- TiWGe [P-62m, #189], (10-10) face, 6.1 Å slab: r2SCAN DOS within ~0.2 eV of EF 0.824 states/eV per atom
- InGaAl2O6 [R3]: HSE06@PBE calculated band-gap energy 4.90 eV
- PbCdS2 [R-3m]: PBEsol volume per atom 22.5 A^3/atom
- Ni3S4 [Fd-3m, #227], neutral S monovacancy, in the sulfur-rich limit, using a cell of 28 atoms: PET-MAD-S 1.6 (machine-learned potential) E_f 1.85 eV
- Cd3F2BrCl3 [Fmm2]: PET-MAD-S 1.6 (machine-learned potential) volume per atom 27.9 A^3/atom
- ordered LiTa0.5Nb0.5O3 [R3, #146], substitutional Mo on the Ta site, site fraction 1/4: PBE ΔE_sub 3.82 eV
- CdP2 [I4_122, #98]: r2SCAN GH 28.55 GPa, VRH Young's modulus 72.58 GPa, elastic modulus C11 64.55 GPa, elastic modulus C12 45.48 GPa, elastic modulus C13 37.63 GPa, elastic modulus C33 114.8 GPa
- TiO2 [P42/nmc]: SevenNet-0 (machine-learned potential) volume per atom 10.1 A^3/atom; vs measured: TiO2 (P42/mnm): volume = 10.40 Å³/atom (diffraction)
- ScSb3Se2Te4 [Pm, #6], nanosheet, 2-layer: rev-vdW-DF2 cleavage energy Ecl 0.38 J/m²
- MoSTe [P-3m1, #164], nanosheet, 3-layer: LDA (remark: doubtful: the gap is so narrow that the bands may be crossed or inverted) calculated smallest direct gap 1.343 eV
- LaIn2N3 [P-3m1, #164], neutral antisite In on the La sublattice, 24-atom host supercell, chemical potentials taken from the elemental phases: PET-OMat-S (machine-learned potential) E_f 3.20 eV
- PbSnSeTe [R3m, #160], (11-20) face, 8.7 Å slab: PET-OMAD-S (machine-learned potential) surface energy γ 0.30 J/m²